Simulation summary

monoclinic vanadium sesquioxide by r2SCANh -> theoretical minimum direct band gap 1.51 eV, density 4.97 g/cm³, decomposition energy ΔEd (compound minus competing phases) -54 meV per atom [experimental value: band gap = 0.75 eV (monoclinic, antiferromagnetic insulator, single crystal, optical conductivity); V2O3 (R-3c): density = 4.843 g/cm³ (295.2 K)]
Nb5Se8 (space group C2/m) by r2SCAN+rVV10 -> formation energy from the elements -1.02 eV per atom
Ba₂Ni₂TeIO₁₂ (space group P312, no. 149) by r2SCAN+U -> atomic volume 14.5 Å3/atom
UNb₃ (space group P2₁/m, no. 11) by DFT (r2SCAN) -> density 11.63 g/cm³, decomposition energy ΔEd (compound minus competing phases) 14 meV per atom, cohesive energy 6.18 eV per atom, DOS at EF 1.50 per eV per atom
Ir₂TaGa (space group I4/mmm, no. 139) by DFT-PBEsol -> shear modulus 91.7 GPa, Young's modulus 248 GPa
NbVS₄ (space group Pbcm, no. 57) by r2SCAN+rVV10 -> density 4.03 g/cm³, cohesive energy 5.14 eV per atom
Ta₂Fe₃Co (space group P6₃/mmc, no. 194) by DFT (r2SCAN) -> density 12.20 g/cm³, decomposition energy ΔEd (compound minus competing phases) 44 meV per atom, cohesive energy 5.87 eV per atom, DOS at EF 1.00 per eV per atom
MnAl2 (space group C2/c), (010) surface by DFT (r2SCAN) -> surface energy 1.42 J/m^2
CoRhBi (space group I-4m2) by r2SCAN+rVV10 -> maximum on-site magnetic moment 2.03 Bohr magnetons, magnetization 0.00 T, unsigned degree of spin polarisation at EF 0.00 %, lowest energy among non-FM spin configurations, referenced to FM -37.2 meV per magnetic atom
Zr₂TiBe₃Si₃ (space group P6̄2m, no. 189) by DFT (r2SCAN) -> formation energy from the elements -0.68 eV per atom
Re2RuZn2P3 (space group Pm) by r2SCAN+rVV10 -> formation energy from the elements -0.31 eV per atom
HfTa₂CoB₃ (space group Cmcm, no. 63) by DFT (r2SCAN) -> atomic volume 11.5 Å3/atom
LuFe₁₀Ge₂ (space group Immm, no. 71) by DFT (r2SCAN) -> maximum on-site magnetic moment 2.91 Bohr magnetons, magnetization 1.70 T, unsigned degree of spin polarisation at EF 39 %, lowest energy among non-FM spin configurations, referenced to FM 176 meV per magnetic atom
Na4YTi3Se8 (space group R-3m) by DFT (r2SCAN) -> density 4.38 g/cm³, decomposition energy ΔEd (compound minus competing phases) 28 meV per atom, cohesive energy 4.19 eV per atom
FeAs₂O₄ (space group P4₂/mbc, no. 135) by r2SCAN+U+rVV10 -> density 4.46 g/cm³
NiNbF₈ (space group Cmmm, no. 65) by r2SCAN+U+rVV10 (remark: the magnetic order is undecided) -> magnetization M 0.00 Bohr magnetons per atom